Calculated properties

HSE gives HfTe4 (space group P4/mcc) a volume of 31.8 Å³/atom.
DFT-LDA gives ordered K$_{0.5}$Na$_{0.5}$Ta$_{0.5}$Nb$_{0.5}$S$_{3}$ (space group P1) a volume of 21.1 Å³/atom.
r²SCAN gives Ag$_{2}$ScY$_{3}$ (space group P4/mmm) a volume of 25.6 Å³/atom.
r²SCAN predicts that Al$_{2}$LaSrO$_{6}$ (space group P4/mmm) has a volume of 10.9 Å³/atom.
r²SCAN gives LuYLa$_{2}$O$_{4}$Te$_{2}$ (space group Amm2) a volume of 20.5 Å³/atom.
r²SCAN+SOC predicts that Mo$_{5}$Nb$_{2}$Ta (space group I4/mmm) has a volume of 16.4 Å³/atom.
PET-OMat-S+D3(BJ) (machine-learned potential) predicts that Ba$_{5}$Sb$_{4}$ (space group Cmce) has a volume of 40.2 Å³/atom.
SevenNet-0 (machine-learned potential) gives Al$_{3}$ScGe$_{2}$Se$_{2}$ (space group I4/mmm) a volume of 19.7 Å³/atom.
GGA-PBEsol predicts that MgAl2SeS3 (space group Cm) has a volume of 22.3 Å³/atom.
HISS gives Fe$_{2}$VTiTa$_{2}$ (space group C2/m) a volume of 14.0 Å³/atom.
GGA-PBEsol gives tetragonal lead titanate a volume of 12.6 Å³/atom. Measurements on it find a volume of 12.62 Å³/atom (298 K, diffraction).
CHGNet 0.3.0 (machine-learned potential) gives NiAg$_{2}$Sr$_{2}$O$_{2}$Se$_{2}$ (space group I4/mmm) a volume of 18.8 Å³/atom.
GGA-PBEsol predicts that ScRb$_{2}$SbTe$_{4}$ (space group P2/m) has a volume of 34.7 Å³/atom.
GGA-PBEsol predicts that GaCsC$_{2}$O$_{6}$ (space group P$\bar{1}$) (remark: doubtful: it relaxed to a cell whose proportions differ from the given one's by over 8%) has a volume of 13.5 Å³/atom.
SevenNet-l3i5 (machine-learned potential) gives ordered CdS$_{0.5}$Se$_{0.5}$ (space group Pmmn) a volume of 22.3 Å³/atom.
PET-MAD-S 1.6 (machine-learned potential) gives HfTi7Mo6 (space group Pm) a volume of 16.4 Å³/atom.
PET-OMat-S (machine-learned potential) gives ZnCo$_{3}$ (space group P$\bar{6}$m2) a volume of 11.5 Å³/atom.
MACE-MPA-0+D3(BJ) (machine-learned potential) predicts that ZnSn$_{2}$O$_{3}$ (space group Pmn2$_{1}$) has a volume of 19.3 Å³/atom.
PET-OMAD-S (machine-learned potential) predicts that Al$_{4}$Mo$_{2}$Nb$_{3}$Ti (space group P1) has a volume of 16.0 Å³/atom.
PET-MAD-S 1.6 (machine-learned potential) gives InCuPdHf (space group F$\bar{4}$3m) a volume of 16.8 Å³/atom.
PET-OMat-S (machine-learned potential) gives Ga$_{3}$V$_{4}$Ta$_{4}$Ge (space group P2/m) a volume of 15.4 Å³/atom.
rVV10 gives SnZrS$_{3}$Se (space group Cm) a volume of 24.5 Å³/atom.
DFT-LDA gives ordered Hf$_{0.5}$Ti$_{0.5}$Ag (space group Cmm2) a volume of 16.9 Å³/atom.
r²SCAN predicts that Li2Cu2In8As3PS8 (space group Pm) has a volume of 23.8 Å³/atom.
PET-OMat-S (machine-learned potential) predicts that Ni$_{3}$Cs$_{2}$S$_{4}$ (space group Fmmm) has a volume of 25.0 Å³/atom.
r²SCAN predicts that YKSiSe$_{4}$ (space group P2$_{1}$) has a volume of 28.3 Å³/atom.
PET-OMat-S (machine-learned potential) predicts that Co$_{3}$FeSc$_{4}$ (space group I4/mmm) has a volume of 15.1 Å³/atom.
GGA-PBEsol predicts that Ni3ZnAl2 (space group P4/mmm) has a volume of 11.6 Å³/atom.
r²SCAN+SOC gives Heusler ZrNi2Ga (space group Fm-3m) a volume of 13.9 Å³/atom. Experiment gives it a volume of 14.21 Å³/atom (diffraction).
MACE-MPA-0 (machine-learned potential) gives Li$_{3}$La$_{3}$Sb$_{4}$ (space group I$\bar{4}$3d) a volume of 25.8 Å³/atom.
PET-OMat-S (machine-learned potential) gives Cu4Ni (space group I4/m) a volume of 11.5 Å³/atom.
GGA-PBEsol gives ordered Mg$_{2}$Hf$_{0.5}$Zr$_{0.5}$Pb (space group P4/mmm) a volume of 21.5 Å³/atom.